{"compound": "MnP-type NiSi", "space_group": "Pnma", "system": "-1% uniaxial strain along [100]", "method": "r²SCAN", "volume per atom [Å3/atom]": 12, "measured": "unstrained NiSi (Pnma): volume 12.15 Å³/atom (diffraction)"}
{"compound": "Ru4La4SiGe3", "space_group": "I4mm, No. 107", "method": "HISS", "volume per atom [Å3/atom]": 22}
{"compound": "In2RhPt", "space_group": "P4/mmm, No. 123", "method": "r²SCAN", "calculated density [g/cm³]": 12.86, "average nearest-neighbor distance [Å]": 2.833, "lattice parameter a [Å]": 4.294, "cell length c [Å]": 3.696, "Pt-site bond length averaged over the 8 nearest neighbours [Å]": 2.833}
{"compound": "CdNaAs", "space_group": "P-6m2, No. 187", "method": "GGA-PBEsol", "heat of formation [eV per atom]": -0.2}
{"compound": "Zr3Ti3Zn2Si", "space_group": "P-62m", "method": "HISS", "volume per atom [Å3/atom]": 18}
{"compound": "FeHf4", "space_group": "I4/m, No. 87", "system": "P = 6 GPa", "method": "LDA (VWN)", "mean density of states in a window of roughly ±0.2 eV centred on E_F [states/eV per atom]": 1.149, "largest local magnetic moment (spin contribution) [μ_B]": 0.000}
{"compound": "Zn2Sn2AsBiSb2", "space_group": "C2", "method": "GGA-PBEsol", "mean density of states in a window of roughly ±0.2 eV centred on E_F [states/eV per atom]": 0.039}
{"compound": "Ga5AlP4As2", "space_group": "P3m1", "method": "r²SCAN", "remark": "without LO-TO splitting", "maximum zone-center phonon frequency (no LO-TO splitting) [cm-1]": 462}
{"compound": "In4GaSb5", "space_group": "Imm2", "method": "HSE", "calculated band gap [eV]": 0.3, "measured": "Ga0.2In0.8Sb (alloy, F-43m): band gap 0.23 eV (polycrystal, 300 K, electrical and optical)"}
{"compound": "SnZn3Te4", "space_group": "I-42m, No. 121", "method": "B1WC", "calculated direct gap E_g,dir [eV]": 1.791}
{"compound": "Ga2AlAu3O6", "space_group": "C2/m, No. 12", "method": "MACE-MPA-0 (machine-learned potential)", "volume per atom [Å3/atom]": 12}
{"compound": "rock-salt MgSe", "method": "GGA-PBEsol", "isotropic average of the lattice thermal conductivity tensor at 300 K [W m⁻¹ K⁻¹]": 11.94, "directionally averaged lattice thermal conductivity at 300 K without isotope scattering [W m⁻¹ K⁻¹]": 12.29}
{"compound": "AuLa2Si3", "space_group": "P-6m2, No. 187", "method": "r²SCAN", "ρ_ph(300 K) in the ab plane [micro-ohm cm]": 35.11, "c-axis electron-phonon resistivity at 300 K [micro-ohm cm]": 232.8, "conduction-electron mean free path at 300 K [nm]": 3.855}
{"compound": "Sn3TiS6Te2", "space_group": "P3m1, No. 156", "method": "r2SCAN+D3(BJ)+SOC", "volume per atom [Å3/atom]": 24}
{"compound": "AlCoBa2", "space_group": "R3m, No. 160", "method": "r²SCAN", "remark": "without LO-TO splitting", "maximum zone-center phonon frequency (no LO-TO splitting) [cm-1]": 275}
{"compound": "NaTaF6", "space_group": "Fm-3m", "method": "TM", "heat of formation [eV per atom]": -3.2}
{"compound": "Ca4TaNbN6", "space_group": "C2", "method": "optB88-vdW", "volume per atom [Å3/atom]": 15}
{"compound": "Cu3Ge", "space_group": "I4/mmm, No. 139", "method": "LDA", "volume per atom [Å3/atom]": 12}
{"compound": "NiIrSrB2", "space_group": "I-4m2, No. 119", "method": "GGA-PBEsol", "mean density of states in a window of roughly ±0.2 eV centred on E_F [states/eV per atom]": 0.358, "modulus of rigidity (Hill average) [GPa]": 73.15, "VRH Young's modulus [GPa]": 176.4, "C11 [GPa]": 236.4, "C12 [GPa]": 76.54, "C13 [GPa]": 46.68}
{"compound": "RhSrNaF6", "space_group": "P312, No. 149", "method": "r2SCAN+SOC", "volume per atom [Å3/atom]": 15}
{"compound": "Ga7N2P4As", "space_group": "R3m", "method": "SOGGA", "remark": "doubtful: it includes the strain energy of another functional's geometry", "heat of formation [eV per atom]": -0.2}
{"compound": "SrCu2SiS4", "space_group": "I-42m", "system": "+3.6% biaxial strain in the (001) plane", "method": "WC", "calculated direct gap E_g,dir [eV]": 1.124, "measured": "unstrained SrCu2SiS4 (P31): smallest direct gap 3.4 eV (powder, diffuse reflectance)"}
{"compound": "Pd5MgSe", "space_group": "P4/mmm, No. 123", "method": "M06-SX", "calculated band gap [eV]": 0.0}
{"compound": "GaInB2N4", "space_group": "I-42m, No. 121", "method": "r2SCAN+D3(BJ)", "CBM effective mass [m₀]": 0.28}